DFT results

| compound | symmetry | system | functional | remark | result | experiment |
|---|---|---|---|---|---|---|
| InTi8 | I4/mmm | (001)-oriented surface, thickness t = 5.9 Å | SG4 | - | vacuum work function 3.74 eV | - |
| Bi2OS2 | Ibam | Pb substituting for Bi, 1 in 12 | PET-OMat-S+D3(BJ) (machine-learned potential) | - | substitutional energy 0.23 eV | - |
| Ge2Hf2Ni | C2/m | (010)-oriented surface, thickness t = 3.9 Å | HSE06 | - | DOS within ~0.2 eV of E_F 0.391 states/eV per atom | - |
| I6LuSb | C2 | nanosheet, thickness 1 layer | HSE06+D3 | - | electron affinity 3.29 eV | - |
| IrLa2O2P2Rh | P-4m2 | V_O^× (site 1 of 2), supercell of 32 atoms | r2SCAN | - | DOS within ~0.4 eV of E_F 0.490 states/eV per atom | - |
| CaCuO6RuSr | R3 | - | TM | doubtful: the cell isn't fully relaxed | net magnetization 0.36 μB per atom | - |
| Au2LiSn3Sr3 | R32 | - | PET-OMAD-S (machine-learned potential) | - | formation energy from the elements -0.66 eV atom⁻¹ | - |
| CuMg11Y | C2/m | Cu_Mg^× (next to 1 Cu, 12 Mg and 1 Y), supercell of 52 atoms | PBEsol | - | DOS within ~0.4 eV of E_F 0.502 states/eV per atom | - |
| ClSbSe | P2_1/m | V_Se^×, supercell of 24 atoms | HSE06+D3(BJ) | - | theoretical widest gap in the density of states around E_F 1.784 eV; theoretical E_gap (HOMO-LUMO) 1.784 eV | - |
| hexagonal H3O3Y | P6_3/m | - | PBEsol | - | V/N 8.4 Å³ per atom | volume = 8.59 Å³/atom (diffraction) |
| HfPt4Se9Te | P3m1 | V_Pt^× (site 2 of 4), 45 atoms per supercell, pure elements as reference | rVV10 | - | defect formation enthalpy ΔH_f 2.63 eV | - |
| ordered Mg0.25Cd0.25Zn0.5Se0.5S0.5 | Cm | - | HSE06 | - | theoretical electronic band gap 2.34 eV | - |
| BiKSSe | R3m | (11-20)-oriented surface, thickness t = 4.2 Å | LDA | - | valence band maximum below the vacuum level 4.70 eV | - |
| TaW3S7Se | Pm | neutral Cu interstitial, 24-atom cell, from the pure elements | optB88-vdW | doubtful: it includes the strain energy of another functional's geometry | defect formation enthalpy ΔH_f 0.34 eV | - |
| Al2SiZr | I4/mmm | (100)-oriented surface, thickness t = 5.7 Å | PET-OMat-S (machine-learned potential) | - | surface formation energy 1.58 J m⁻² | - |
| ordered Hf0.5Ti0.5NiCuGa | P-4m2 | Ga_Ti^×, supercell of 32 atoms | r2SCAN | - | average outward relaxation of the first-neighbor shell around the defect -0.055 Å; maximum atomic displacement in the host lattice 0.121 Å | - |
| BaGa3Mg | I-4m2 | (100)-oriented surface, thickness t = 6.8 Å | HISS | - | DOS within ~0.2 eV of E_F 0.596 states/eV per atom | - |
| MoRh2Zr3 | P-3m1 | - | TM | - | DOS within ~0.4 eV of E_F 0.576 states/eV per atom | - |
| La5OSi3 | P6_3/mcm | - | mBEEF | - | DOS within ~0.4 eV of E_F 0.505 states/eV per atom | - |
| In3Zr | I4/mmm | (100)-oriented surface, thickness t = 6.3 Å | HSE06 | doubtful | DOS within ~0.2 eV of E_F 0.542 states/eV per atom | - |
| LaAgCuGe2 | I-4m2 | - | HSE06 | - | DOS within ~0.2 eV of E_F 0.219 states/eV per atom | - |
| rubidium tetrabromoaurate(III) | P2_1/c | (001)-oriented surface, thickness t = 13.1 Å | mBEEF | - | electron affinity 5.38 eV | - |
| ordered Sn0.2Si0.8 | Imm2 | - | GFN1-xTB (tight binding) | - | V/N 23.6 Å³ per atom | - |
| ordered Ba0.75Sr1.25Bi2O5 | Pm | - | r2SCAN | - | directional harmonic mean hole mass ⟨1/m_h*⟩⁻¹ 1.540 m0; ΔH_mix relative to Sr2Bi2O5 (Pnma) and Ba2Bi2O5 (Pnma) 4.306 meV atom⁻¹ | - |
| Mg4In4Ga | Cm | - | MACE-MPA-0 (machine-learned potential) | - | V/N 23.4 Å³ per atom | - |
| Cd5S3Se2 | Immm | - | r²SCAN-L | - | theoretical E_gap (HOMO-LUMO) 0.185 eV | - |
| CsPdTe | C2/m | (010)-oriented surface, thickness t = 9.1 Å | r2SCAN | - | theoretical minimum direct band gap 0.355 eV | - |
| CaTl2Br4 | C2/m | (100) surface, 6.1 Å film | r2SCAN | - | surface formation energy 0.11 J m⁻² | - |
| Au4CeZn2 | I4/mmm | - | WC | - | theoretical electronic band gap 0.00 eV | - |
| Ca2GeZn3 | Pmc2_1 | (010)-oriented surface, thickness t = 7.7 Å | vdW-DF2 | doubtful | DOS within ~0.2 eV of E_F 0.588 states/eV per atom | - |
| BaZrO3 | Imma | - | PBEsol | - | ε(0) 54.4 | BaZrO3 (cubic perovskite, Pm-3m): static permittivity = 36 (ceramic, 300 K, dielectric spectroscopy) |
| Pt3Pd2Zn4 | P-3m1 | - | PBEsol | - | DOS within ~0.4 eV of E_F 0.315 states/eV per atom | - |